Calculations on SnAgIn (space group No. 129) with sX-LDA yield a calculated bandgap of 0.00 eV.

With PBEsol, we obtain for RbK2InCl4 (space group P2/m) a calculated bandgap of 3.30 eV.

Calculations on In2Ga2AlP5 (space group No. 119) with PBEsol yield a calculated bandgap of 1.32 eV.

With LDA, we obtain for RbSrIrH6 (space group F-43m) a calculated bandgap of 3.01 eV.

Calculations on NaPbIrH6 (space group No. 216) with LC-ωPBE yield a calculated bandgap of 7.62 eV.

Calculations on alpha′-Ag3In (+5.4% shear strain between [110] and [001]) with HSE06 yield a calculated bandgap of 0.00 eV.

Calculations on Ti4NiAg (space group No. 65) with PBEsol yield a calculated bandgap of 0.00 eV.

Calculations on MoIrPt (space group No. 107) with PBEsol yield a calculated bandgap of 0.00 eV.

With vdW-DF-C09, we obtain for Mg2CdI6 (space group C2/m) a calculated bandgap of 2.35 eV.

Calculations on Hf2V3Co (space group No. 166) (-2% uniaxial strain along [11-20]) with HSEsol yield a calculated bandgap of 0.00 eV.

Calculations on hexagonal Al4SiC4 (+1.5% uniaxial strain along [11-20]) with HSE06 yield a calculated bandgap of 1.80 eV. In experiments on unstrained Al4SiC4 (hexagonal, P63mc), the band gap is 2.4 eV (single crystal, UV-Vis-NIR transmittance).

Calculations on SrLaCuIn (space group F-43m) with HSE12s yield a calculated bandgap of 0.00 eV.

Calculations on BiSbSSe2 (space group No. 156) (on the lattice of InSbSSe2) with LDA (remark: doubtful: the k-points may have missed a band edge, or a crossing of bands) yield a calculated bandgap of 0.43 eV.

Calculations on PbWO5 (space group No. 8) with r2SCAN (remark: doubtful) yield a calculated bandgap of 0.92 eV.

Calculations on BeSe (space group P4/nmm) (+1% uniaxial strain along [100]) with HSE06+D3 yield a calculated bandgap of 3.55 eV. As measured, unstrained BeSe (F-43m) has a band gap of 4.0 eV.

With PBEsol, we obtain for InBiO2 (space group No. 12) a calculated bandgap of 0.00 eV.

Calculations on wolframite InTaO4 (space group P2/c) (-1% uniaxial strain along [010]) with HISS yield a calculated bandgap of 6.21 eV.

With HSE06, we obtain for Y2CoCuC (space group No. 123) (on the lattice of Y2CoPdC) a calculated bandgap of 0.00 eV.

With PBEsol, we obtain for CuNiGe3O8 (space group Cm) (-1.5% biaxial strain in the (100) plane) a calculated bandgap of 0.26 eV.

Calculations on YScGaN3 (space group No. 156) (+1.5% uniaxial strain along [1-100], other dimensions held) with ωB97X yield a calculated bandgap of 6.41 eV.

Calculations on PtNi3 (space group R-3m) (+1.5% shear strain between [1-100] and [0001]) with HSE06 yield a calculated bandgap of 0.00 eV.

With HSE06, we obtain for CaB2TiO6 (space group R-3c) a calculated bandgap of 5.03 eV.

Calculations on OsIr7 (space group No. 225) with r2SCAN+rVV10 yield a calculated bandgap of 0.00 eV.

With HSE06, we obtain for LaNi2Ga2 (space group I4/mmm) (on the lattice of LaAg2Ga2) a calculated bandgap of 0.00 eV.